Computed values

| Compound | Space group | System | Functional | Remark | Result | expt. |
|---|---|---|---|---|---|---|
| monoclinic Ge1 Sb2 Sn1 Te5 | Cm, No. 8 | - | GGA-PBE | - | lowest ω_opt(Γ) (< 0 if imaginary) -61.32 1/cm | - |
| W2Mo2S3Se5 | P3m1 | neutral W-on-Mo antisite (next to 3 S and 3 Se), 36-atom cell, from the pure elements | rev-vdW-DF2 | doubtful: it includes the strain energy of another functional's geometry | formation energy 0.24 eV | - |
| (111) fcc nickel surface | - | film thickness 4.0 Å | MEAM (force field) | - | E_surf 1.59 J m-2 | Ni (Fm-3m): mean surface energy = 2.28 J/m² |
| β-Si3N4 | P63/m | (0001) surface, 4.4 Å film | DFT-LDA | - | theoretical band gap E_g 1.26 eV | bulk Si3N4 (Fd-3m): band gap = 4.85 eV (powder, soft X-ray emission and absorption) |
| SnF2 | P41212 | - | GGA-PBE | - | lattice parameter a 5.287 angstrom; c lattice constant 8.584 angstrom; density ρ 4.338 g cm⁻³; avg. NN distance r_NN 2.120 angstrom; shortest nearest-neighbor distance 2.120 angstrom | SnF2 (monoclinic, C2/c): density = 4.78 g/cm³ (292 K) |
| (110) rock-salt magnesium oxide surface | - | film thickness 22.3 Å | PBE+D3(BJ) | - | electron affinity (EA) 2.63 eV | MgO (Fm-3m): electron affinity = 1 eV |
| (110) tetragonal Ge1 Ni1 Pt1 Si1 surface | P4mm, No. 99 | film thickness 4.8 Å | DFT-LDA | doubtful: it includes the strain energy of another functional's geometry | E_surf 1.06 J m-2 | - |
| monoclinic Mg1 O4 Sr1 | P21/c, No. 14 | - | MACE-MPA-0 (machine-learned potential) | - | Debye temperature (elastic) 441.1 K | - |
| tetragonal B1 Ba2 Cl17 Zr6 | I4/m, No. 87 | S_Cl center (site 4 of 4), substituted fraction x = 1/17 | TPSS | doubtful | M_tot per cell 1 μ_B; maximum site-projected spin moment 0.156 μ_B | - |
| stishovite (SiO2) | P42/mnm | neutral F interstitial, 24-atom cell | DFT-LDA | - | M_tot per cell 1 μ_B; maximum site-projected spin moment 0.371 μ_B | - |
| cubic ordered Mg0.75Zn0.25O | Pm-3m, No. 221 | - | PBE+U | - | theoretical band gap E_g 2.46 eV | - |
| (100) β-tin-type indium antimonide surface | I-4m2, No. 119 | film thickness 17.9 Å | GGA-PBE | - | avg. NN distance r_NN 3.035 angstrom; distance between the top and bottom atomic planes of the slab 15.22 angstrom; shortest nearest-neighbor distance 3.016 angstrom | - |
| (100) tetragonal As1 Cu1 Si1 Zr1 surface | P4/nmm, No. 129 | film thickness 5.5 Å | r²SCAN | - | E_surf 1.86 J m-2 | - |
| monoclinic ordered In0.125Ga0.5Al0.375Sb0.5As0.5 | Pm, No. 6 | - | GGA-PBE | doubtful: it includes the strain energy of another functional's geometry | energy relative to the composition-weighted average of InGa4Al3As8 and InGa4Al3Sb8 in their Pm forms 29.18 meV per atom | - |
| rhombohedral ordered Zn0.5Cd0.5Ge0.5Si0.5O3 | R3, No. 146 | - | SevenNet-0 (machine-learned potential) | - | ΔH_f -1.79 eV per atom | - |
| (100) orthorhombic Co1 Ni2 Si6 surface | Immm, No. 71 | film thickness 7.6 Å | DFT-LDA | doubtful: it includes the strain energy of another functional's geometry | E_surf 1.79 J m-2 | - |
| CsO | Immm | (010) surface, 6.4 Å film | HSE06@PBE | - | electron affinity (EA) 1.00 eV | - |
| CuPt-ordered InGaAs2 | R3m | (11-20) surface, 4.2 Å film | GGA-PBEsol | - | electron affinity (EA) 3.74 eV | - |
| (11-20) trigonal ordered Al0.5Ga0.5N surface | P3m1, No. 156 | film thickness 4.7 Å | PET-MAD-S 1.6 (machine-learned potential) | - | E_surf 2.24 J m-2 | - |
| (100) monoclinic Ni6 Pt1 surface | C2/m, No. 12 | film thickness 10.0 Å | GGA-PBE | doubtful: it includes the strain energy of another functional's geometry | E_surf 2.76 J m-2 | - |
| monoclinic ordered Hf0.5Zr0.5S2 | Pc, No. 7 | - | GGA-PBEsol | - | average distance from Zr to its 7 nearest neighbors 2.603 angstrom; average distance from Hf to its 7 nearest neighbors 2.588 angstrom | - |
| (100) orthorhombic Ni3 Ta1 surface | Pmmn, No. 59 | film thickness 4.2 Å | EAM (force field) | - | E_surf 2.08 J m-2 | - |
| InGaSb2 | P3m1 | - | PET-OMat-S+D3(BJ) (machine-learned potential) | - | volume per atom 32.0 Å^3/atom | - |
| (110) chalcopyrite silver gallium selenide surface | - | film thickness 4.2 Å | GGA-PBEsol | - | avg. NN distance r_NN 2.393 angstrom; distance between the top and bottom atomic planes of the slab 3.252 angstrom | - |